First-principles data

Pb5Se4Te (R-3m), (11-20) surface, 8.7 Å film by PET-OMat-S (machine-learned potential) => specific surface energy 0.2 J m-2
In2SeS (No. 164) by SevenNet-0+D3(BJ) (machine-learned potential) => VRH shear modulus G 14.03 GPa, VRH Young's modulus 37.21 GPa, elastic stiffness constant C11 73.53 GPa, elastic stiffness constant C12 35.47 GPa, elastic stiffness constant C13 16.84 GPa, elastic stiffness constant C33 49.10 GPa
SiS2 (P21/c) by PBEsol+D3(BJ) => theoretical largest gap near EF 2.793 eV, theoretical gap between the highest occupied and lowest unoccupied levels 2.793 eV
SnP3 (R-3m), (10-11) surface, 10.9 Å film by PBEsol => work function 4.4 eV
NiGaS2Cl2, 2D sheet by LDA (remark: doubtful) => work function 5.9 eV
lanthanum yttrium oxide (No. 164), (11-20) face, t_film = 3.8 Å by PBE => theoretical energy gap 3.2 eV
W2MoSi6 (Fmmm) by MACE-MPA-0 (machine-learned potential) => mean atomic volume 14 Å³ per atom
α-sodium aluminate (No. 166), (11-20) face, t_film = 8.6 Å by HSE06 => theoretical lowest direct bandgap 4.540 eV
silver indium sulfide (No. 33), (010) face, t_film = 8.2 Å by HSE06@PBE => theoretical energy gap 2.3 eV [experimental value: bulk AgInS2 (Pna21): band gap = 1.98 eV (300 K, polarized electroreflectance)]
wurtzite gallium nitride (No. 186), (10-10) face, t_film = 8.3 Å by PBEsol => mean NN distance 1.874 angstrom, z_max − z_min of the slab's atomic positions 6.388 angstrom, closest atom–atom distance 1.812 angstrom
ZrSnS2TeSe, 2D sheet by PBE (remark: doubtful: it includes the strain energy of another functional's geometry) => heat of formation -0.8 eV/atom
SnSi4C5 (No. 160), neutral Si monovacancy (site 2 of 4), supercell of 40 atoms by PBE => total magnetic moment per cell 0.001 μ_B, highest spin moment of any atom 0.001 μ_B